{"compound": "Ta3Pd2PtIn3", "space_group": "P-62m", "method": "MACE-MPA-0 (machine-learned potential)", "atomic volume [Å³/atom]": 17.7}
{"compound": "orthorhombic In₃Ga₃PSb₅", "space_group": "No. 25", "system": "-2.4% equibiaxial strain in (001)", "method": "N12-SX", "near-Fermi-level density of states (DOS, window half-width ≈ 0.4 eV) [states/eV per atom]": 0.296}
{"compound": "Cu4LiAl", "space_group": "C2/m", "system": "-1% uniaxial strain along [001]", "method": "r²SCAN", "near-Fermi-level density of states (DOS, window half-width ≈ 0.2 eV) [states/eV per atom]": 0.281, "E_strained − E_unstrained [meV per atom]": 0.447, "uniaxial tensile stress (negative in compression) [GPa]": -1.142}
{"compound": "monoclinic YScN₂", "space_group": "No. 5", "system": "+1% equibiaxial strain in (010)", "method": "r²SCAN", "d_max from Y to its first coordination shell [Å]": 2.438, "strain perpendicular to the (010) plane [%]": -0.471}
{"compound": "Pt2CuAl4", "space_group": "R-3m", "method": "mBEEF", "remark": "doubtful: it includes the strain energy of another functional's geometry", "ΔE_f [eV per atom]": -0.94}
{"compound": "orthorhombic titanium monosilicide", "space_group": "No. 65", "system": "+1% [001] uniaxial strain", "method": "GGA-PBEsol", "remark": "without LO-TO splitting", "highest optical phonon frequency at Γ [cm^-1]": 357}
{"compound": "orthorhombic C₂H₆Br₅SeTa", "space_group": "No. 36", "system": "at 2 GPa", "method": "rVV10", "atomic volume [Å³/atom]": 17.7}
{"compound": "trigonal RuRh₄Ni₅", "space_group": "No. 156", "method": "DFT-LDA", "net magnetic moment μ [μB per atom]": 0.34}
{"compound": "orthorhombic TiV₅", "space_group": "No. 65", "method": "r²SCAN", "atomic volume [Å³/atom]": 13.9}
{"compound": "VMn2GaO6", "space_group": "R3", "method": "CHGNet 0.3.0 (machine-learned potential)", "remark": "without LO-TO splitting", "highest optical phonon frequency at Γ [cm^-1]": 618}
{"compound": "Ba2PtNiZn6", "space_group": "Fm-3m", "method": "AM05", "remark": "doubtful: it includes the strain energy of another functional's geometry", "ΔE_f [eV per atom]": -0.27}
{"compound": "tetragonal FePt₃", "space_group": "No. 139", "experiment": "FePt3 (Pm-3m): formation enthalpy -82.78 kJ/mol (high-temperature direct synthesis calorimetry)", "method": "GGA-PBEsol", "ΔE_f [eV per atom]": -0.15}
{"compound": "tetragonal YHfPt₆", "space_group": "No. 123", "method": "HISS", "atomic volume [Å³/atom]": 16.4}
{"compound": "AlB2-type chromium diboride", "system": "(0001) biaxial strain, ε_∥ = +2%, ε_⊥ = 0", "method": "vdW-DF2", "net magnetic moment μ [μB per atom]": 0.47}
{"compound": "orthorhombic PbSnSeTe", "space_group": "No. 25", "method": "PET-MAD-S 1.6 (machine-learned potential)", "atomic volume [Å³/atom]": 31.6}
{"compound": "tetragonal Fe₂Co₃Cu₃", "space_group": "No. 115", "system": "+2% strain along [110], no Poisson relaxation", "method": "GGA-PBEsol", "remark": "doubtful", "E_strained − E_unstrained [meV per atom]": 4.187}
{"compound": "Pt2PdTeSe5", "space_group": "Cm", "method": "HSEsol", "atomic volume [Å³/atom]": 20.6}
{"compound": "rhombohedral ordered In₀.₅Ga₀.₅Bi", "space_group": "No. 160", "method": "GGA-PBEsol", "near-Fermi-level density of states (DOS, window half-width ≈ 0.4 eV) [states/eV per atom]": 0.151}
{"compound": "rhombohedral SnZnGe₂O₆", "space_group": "No. 146", "system": "R3 ordering, 42% unlike pairs", "method": "r²SCAN", "energy difference ΔE with respect to the R3 arrangement having 100% dissimilar-atom pairs [meV per atom]": -211.7}
{"compound": "orthorhombic Sc₆Ni₂Ru₃", "space_group": "No. 71", "method": "SevenNet-l3i5 (machine-learned potential)", "ΔE_f [eV per atom]": -0.51}
{"compound": "tetragonal Pb₂HFBr₂", "space_group": "No. 115", "method": "r²SCANh", "calculated minimum direct band gap [eV]": 3.554}
{"compound": "rhombohedral FeRh₄Si₂", "space_group": "No. 166", "method": "DFT-LDA", "net magnetic moment μ [μB per atom]": 0.55}
{"compound": "Hg6SSeTe4", "space_group": "P3m1", "method": "MACE-MPA-0 (machine-learned potential)", "K_0 [GPa]": 36}
{"compound": "orthorhombic PtAgCuAl", "space_group": "No. 47", "system": "(001) biaxial strain, ε_∥ = +1.6%, ε_⊥ = 0", "method": "r²SCAN", "average nearest-neighbor distance ⟨d_NN⟩ [Å]": 2.680, "minimum distance from Ag to its nearest neighbors [Å]": 2.680, "d_max from Ag to its first coordination shell [Å]": 2.871}
{"compound": "Mg3BN3", "space_group": "P4/mmm", "system": "+1% uniaxial strain along [001]", "method": "GW (G₀W₀@HSE06)", "calculated minimum direct band gap [eV]": 2.398}
{"compound": "orthorhombic AgCuAl₃", "space_group": "No. 44", "method": "PET-OMat-S (machine-learned potential)", "ΔE_f [eV per atom]": -0.04}
{"compound": "TaW4MoAs6", "space_group": "P3m1", "system": "+1.6% uniaxial strain along [0001], other dimensions held", "method": "r²SCAN", "near-Fermi-level density of states (DOS, window half-width ≈ 0.4 eV) [states/eV per atom]": 1.000, "E_strained − E_unstrained [meV per atom]": 5.098, "uniaxial tensile stress (negative in compression) [GPa]": 5.615}
{"compound": "WSn2O6", "space_group": "P42/mnm", "method": "LAK", "near-Fermi-level density of states (DOS, window half-width ≈ 0.4 eV) [states/eV per atom]": 0.207}
{"compound": "tetragonal AgInAl₅", "space_group": "No. 123", "method": "HSE", "near-Fermi-level density of states (DOS, window half-width ≈ 0.2 eV) [states/eV per atom]": 0.290}
{"compound": "trigonal In₄Al₂P₅As", "space_group": "No. 156", "system": "-0.8% equibiaxial strain in (0001)", "method": "TPSS", "calculated minimum direct band gap [eV]": 0.917}
{"compound": "Ta5Cu", "space_group": "C2/m", "method": "GGA-PBEsol", "ΔE_f [eV per atom]": 0.17}
{"compound": "Zr4FeCu3", "space_group": "P4/mmm", "method": "r²SCAN", "transverse sound velocity v_t of the polycrystalline aggregate [km s⁻¹]": 2.270, "elastic Debye temperature θ_D [K]": 295.0}